Task: estimate the vdW-DF-C09 result for BaAg2S2 (space group P-3m1).
Answer: calculated minimum direct energy gap 0.976 eV

Task: estimate the DFT (PBEsol) result for delafossite InCuO2 (space group R-3m).
Answer: atomic volume 14 A^3/atom
In experiments on it, the volume is 13.60 Å³/atom (diffraction).

Task: estimate the DFT (PBEsol) result for K2BrCl (space group P4/mmm).
Answer: longitudinal wave speed cL in a polycrystal 3.433 km s⁻¹, shear sound speed (polycrystalline) 1.916 km s⁻¹ and ΘD (elastic) 198.0 K

Q: What does SevenNet-l3i5 (machine-learned potential) give for GeSiC2 (space group No. 160) (-2.4% equibiaxial strain in (11-20))?
A: The strain energy is 14.93 meV per atom and the average in-plane normal stress (+ tensile, − compressive) is -8.593 GPa.

Q: What does DFT (PBEsol) give for CaCdC2O6 (space group R-3)?
A: The average lattice thermal conductivity at 300 K is 3.494 W m-1 K-1, the phonon thermal conductivity κph in the plane normal to c at 300 K is 3.736 W m-1 K-1, the κL along the c axis at 300 K is 3.010 W m-1 K-1 and the isotropic average of the lattice thermal conductivity tensor at 300 K in the absence of isotopic disorder is 3.513 W m-1 K-1.

Task: estimate the DFT (PBEsol) result for rock-salt MgSe (space group Fm-3m).
Answer: atomic volume 20 A^3/atom

Q: What does DFT (PBEsol) give for Hf3TaB8 (space group P6/mmm)?
A: The density of states within about 0.4 eV of the Fermi energy is 0.164 states/eV per atom, the arithmetic mean of the Voigt and Reuss shear moduli is 244.0 GPa, the aggregate Young's modulus Y (VRH) is 566.5 GPa, the C11 is 624.2 GPa, the C12 is 85.17 GPa and the C13 is 160.2 GPa.

Task: estimate the DFT-LDA result for Pb2SnSe3 (space group No. 139).
Answer: atomic volume 28 A^3/atom

Q: What does DFT (r2SCAN) give for LiAsF6 (lithium hexafluoroarsenate(V)) (space group No. 148)?
A: The unit cell dimension c is 13.04 Å, the calculated density is 3.617 g cm⁻³ and the avg. NN distance rNN is 1.776 Å.
When LiAsF6 (R-3) is measured, a = 5.016, c = 13.028 Å (powder XRD).

Q: What does DFT-LDA give for wurtzite HgTe (space group P63mc) (on the lattice of CdTe)?
A: The C44 is 11.53 GPa, the Hill-averaged Poisson ratio is 0.376, the longitudinal wave speed cL in a polycrystal is 2.913 km s⁻¹, the shear sound speed (polycrystalline) is 1.297 km s⁻¹ and the ΘD (elastic) is 135.6 K.
Measurements on unstrained HgTe (F-43m) find a Poisson's ratio of 0.344 (isotropic average of measured elastic constants) and a longitudinal speed of sound of 2.76 km/s (298 K). Measurements on unstrained HgTe (cubic, F-43m) find a Debye temperature of 143 K.

Task: estimate the SCAN result for alpha-quartz silicon(IV) oxide.
Answer: me* 0.49 m₀
In the lab, SiO2 (amorphous) shows an electron mass of 0.5 m_e (film, tunnelling effective mass, thermally grown thin oxide, Fowler-Nordheim tunnelling).

Q: What does mBJ give for MgCdSe2 (space group No. 156)?
A: The reciprocal of the direction-averaged inverse hole effective mass is 0.557 m₀.